DFT results

RPBE+D3 gives InAl3Sb4 [Pmm2] a calculated smallest direct gap of 0.815 eV.
DFT (PBEsol) predicts that Al2PAs [R3m] has a calculated smallest direct gap of 2.129 eV.
r2SCAN+rVV10 predicts that K4ZnHgCl8 [Pm, #6] has a calculated smallest direct gap of 3.506 eV.
vdW-DF-cx gives MgZnO2 [P3m1] a calculated smallest direct gap of 2.284 eV. Measurements on MgZnO2 (alloy, P63mc) find a band gap of 4.5 eV (film).
HSE06 hybrid DFT predicts that cristobalite-like GeSe2 [I-42d] has a calculated smallest direct gap of 2.506 eV. Experiment gives GeSe2 (P21/c) a band gap of 2.5 eV (crystalline).
HSE06@PBE gives AgAlTe2 [I-42d, #122] (+0.75% biaxial strain in the (001) plane) a calculated smallest direct gap of 1.829 eV. Experimentally, unstrained AgAlTe2 (I-42d) has a band gap of 2.27 eV (300 K, room-temperature measurement quoted from Tell et al.).
r2SCAN meta-GGA gives CsPbSnCl5 [Fmmm] a calculated smallest direct gap of 3.545 eV.
DFT-LDA gives ordered Mg0.4Zn0.6O [R3m, #160] (-3% biaxial strain in the (10-10) plane) a calculated smallest direct gap of 1.201 eV. In experiments on Mg0.4Zn0.6O (alloy, wurtzite, P63mc), the optical gap is 4.35 eV (film, 298 K, approximate, excitonic absorption edge, barrier layers, optical transmittance).
HSE06@PBE gives GeSi3 [Imm2] a calculated smallest direct gap of 1.146 eV.
HSE06@PBE predicts that sanmartinite (ZnWO4) has a calculated smallest direct gap of 4.610 eV.
DFT (PBEsol) gives MgCd2Zn3Se6 [P31m] (+2.4% uniaxial strain along [1-100], other dimensions held) a calculated smallest direct gap of 1.037 eV.
HSE06@PBE gives ordered In0.5Ga0.5P [P3m1, #156] (-3% uniaxial strain along [1-100]) a calculated smallest direct gap of 1.209 eV. Experiment gives unstrained In0.5Ga0.5P (alloy, F-43m) a band gap of 1.9 eV (298 K, direct, random alloy (disordered Ga/In)).